Calculated properties

* SnZnO2 (P4mm, #99), at 1 GPa: r2SCAN+D3(BJ) volume 15.0 Å³/atom
* PdNiSi2 (P4mm): GGA-PBE lowest optical phonon at the zone centre (negative if imaginary) 141.8 cm⁻¹
* zincblende beryllium sulphide (F-43m, #216), -0.75% uniaxial strain along [001]: GGA-PBEsol volume 14.1 Å³/atom
* SnSiO4 (Cmmm, #65), +1% biaxial strain in the (001) plane: rigid-ion Morse (force field) energy relative to the unstrained cell 2.992 meV/atom, mean in-plane stress, positive in tension 4.695 GPa
* TaHfC2 (P-6m2): RPBE volume 12.0 Å³/atom
* magnesium metasilicate perovskite: rigid-ion Morse (force field) volume 8.7 Å³/atom [experiment: volume 8.13 Å³/atom (diffraction)]
* scandium tantalate (ScTaO4) (P2/c, #13), on the lattice of DyTaO4: HSE06 calculated smallest direct gap 5.283 eV
* MnFeCo2 (P4mm, #99): LDA (remark: doubtful) magnetic moment 0.63 μB/atom
* paratellurite (tellurium dioxide), +3% biaxial strain in the (100) plane, other dimensions held: GGA-PBE calculated smallest direct gap 2.912 eV [experiment: unstrained TeO2 (alpha-TeO2 (paratellurite), P41212): smallest direct gap 3.79 eV (powder, diffuse reflectance spectroscopy)]
* InGaN2 (R3m, #160): GFN1-xTB (tight binding) (remark: without LO-TO splitting) highest zone-center phonon 465 cm-1
* Ga3AlAs4 (Cm, #8), -4.5% biaxial strain in the (010) plane, other dimensions held: HSE06@PBE calculated band gap 1.31 eV [experiment: Ga0.75Al0.25As (alloy, F-43m): band gap 1.81 eV (film, 300 K, direct, reflectivity)]
* KLiO8I2 (R-3m, #166), at 7.5 GPa: GLLB-SC electron effective mass 0.52 m_e
* GeAs2S2Te2 (I-4m2, #119): r²SCAN density of states within about 0.2 eV of the Fermi level 0.265 states/eV per atom
* RbBiF6 (R-3): r²SCAN static dielectric constant 5.4
* Nb2SeTe3, sheet, +1.6% uniaxial strain along a shortest lattice vector: r²SCAN density of states within about 0.2 eV of the Fermi level 0.689 states/eV per atom, energy relative to the unstrained cell 1.895 meV/atom, uniaxial stress, positive in tension 1.135 N/m
* TaGeSi (I4mm, #107), on the lattice of WGeSi: GGA-PBE mean distance to the nearest neighbour 2.672 Å, mean distance from the Ta site to its 10 nearest neighbours 2.687 Å
* HfSi3C2Ge2 (P3m1, #156), at 6 GPa: GGA-PBE density of states within about 0.2 eV of the Fermi level 0.358 states/eV per atom
* CuRh2P2I2 (F-43m, #216): GGA-PBE volume 22.6 Å³/atom
* aluminum antimonide (AlSb) (Cm, #8), started as P1: GGA-PBEsol lattice constant a 20.52 Å, lattice constant b 3.900 Å, lattice constant c 5.817 Å, density 5.362 g/cm³, mean distance to the nearest neighbour 2.829 Å, β of the conventional cell 98.26 ° [experiment: AlSb (sphalerite, F-43m): density 4.218 g/cm³]
* magnesium metatitanate (MgTiO3) (I4/mcm, #140): MACE-MPA-0 (machine-learned potential) formation energy -2.85 eV/atom [experiment: MgTiO3 (geikielite, rhombohedral, R-3): formation enthalpy -1573 kJ/mol (298 K)]
* Mo3SnS8 (Imm2): optB86b-vdW (remark: doubtful: it includes the strain energy of another functional's geometry) formation energy -0.71 eV/atom
* Mn2STe (R-3m), +2.4% uniaxial strain along [0001]: GGA-PBEsol lattice constant a 3.699 Å, lattice constant c 18.48 Å, density 6.134 g/cm³, mean distance to the nearest neighbour 2.544 Å, shortest distance from Te to its first shell of neighbours 2.859 Å, longest distance from Te to its first shell of neighbours 2.859 Å
* yttrium niobate (YNbO4) (P-4m2, #115): SCAN calculated band gap 2.06 eV [experiment: YNbO4 (C2/c): band gap 4.4 eV (transmittance)]
* Ti3NbB4 (Pm, #6), -1.2% biaxial strain in the (010) plane: GGA-PBE lattice constant a 4.558 Å, lattice constant b 3.084 Å, lattice constant c 6.064 Å, density 5.449 g/cm³, mean distance to the nearest neighbour 2.089 Å, shortest distance from Nb to its first shell of neighbours 2.373 Å